HgBiAgI6 (P312) by HSE -> calculated smallest direct band-gap energy E_g,dir 1.12 eV
SbSeBr (P3m1) by r²SCAN+rVV10 -> m*_e along the lightest axis 0.29 m_e, largest principal value of the conduction-band effective mass tensor 0.90 m_e, electron density-of-states effective mass 0.40 m_e, vertical energy gap from the conduction band edge to the next band up 1.02 eV, minimum energy separation to the next conduction band for states near the CBM 0.95 eV, minimum eigenvalue of the hole effective-mass tensor 0.61 m_e
VScSi (P4/nmm) by r²SCAN -> density 4.14 g/cm3, E_coh 5.14 eV/atom, D(E_F) 0.499 per eV per atom
Sr2SbBr (R-3m) by r²SCAN -> total magnetic moment per atom 0.0 μB per atom
CaBeSiO4 (I-4) by r²SCAN -> density 2.92 g/cm3, energy above the convex hull of competing phases 25 meV per atom, E_coh 6.31 eV/atom
Ga7Si2P7 (Pmm2) by r²SCAN, averaged at 300 K -> mean hole effective mass m_h* 0.39 m_e
TaLiO2 (P63/mmc) by Boltzmann equation in r²SCAN -> isotropic average of the lattice thermal conductivity at 300 K at the r2SCAN level 27.2 W/(m·K)
Be2Br3F (P-31m) by r²SCAN -> density 3.18 g/cm3, E_coh 3.81 eV/atom
Au4Mg2BaSi2 (P4/mmm) by r²SCAN -> lowest principal value of ρ_e-ph at 300 K from the r2SCAN functional 16.98 μΩ-cm, maximum-to-minimum directional resistivity ratio from the r²SCAN functional 1.45, ρ_ph(77 K) from Ziman's formula with r2SCAN 3.71 μΩ-cm, phonon-limited (1/ρ)(dρ/dT) at T = 300 K from r2SCAN 0.354 % per K, Drude momentum relaxation time at T = 300 K calculated with r²SCAN 9.4 fs, r2SCAN plasma frequency 5.23 eV
TeO2 (Pna21) by DD-r²SCANH with spin-orbit coupling -> calculated electronic band gap 5.5 eV [experimental value: TeO2 (P41212): band gap 3.58 eV (powder, 295 K, diffuse reflectance)]
CaSnO3 (Cmcm) by r²SCAN (remark: without LO-TO splitting) -> highest-frequency Γ mode without LO–TO splitting 694 cm⁻¹
grumiplucite (HgBi2S4) by r²SCAN -> ΔH_f -0.4 eV/atom